ordered Hf$_{0.5}$Zr$_{0.5}$O$_2$ (P$\bar{4}$m2) / HSE06@PBE / theoretical band-gap energy: 6.3 eV
LuScTaNbO$_8$ (P2), biaxially strained by +4.5% in the (010) plane / PBE / atomic volume: 13 Å³/atom
VTaCSi (R3m), uniaxially strained by -2% along [0001] / LDA / atomic volume: 12 Å³/atom
CaB$_6$ (Pm$\bar{3}$m) / PET-MAD-S 1.6 (machine-learned potential) (remark: without LO-TO splitting) / highest optical phonon frequency at Γ: 1168 cm⁻¹ [expt.: highest zone-centre phonon = 1279 cm⁻¹ (powder, Raman at ambient pressure)]
hcp Au (P6$_3$/mmc), biaxially strained by +0.8% in the (11$\bar{2}$0) plane / PBEsol+SOC / Fermi velocity averaged over the Fermi surface: 11.38 10⁵ m/s
Sn$_7$Si$_5$ (C2) / PET-MAD-S 1.6 (machine-learned potential) (remark: without LO-TO splitting) / highest optical phonon frequency at Γ: 423 cm⁻¹
SrAg$_2$ZrSn$_2$ (R3m), biaxially strained by -0.8% in the (0001) plane / MACE-MPA-0 (machine-learned potential) / atomic volume: 26 Å³/atom
TiMo3Se4Te4 (Pm) / rev-vdW-DF2 / formation energy from the elements: -0.5 eV per atom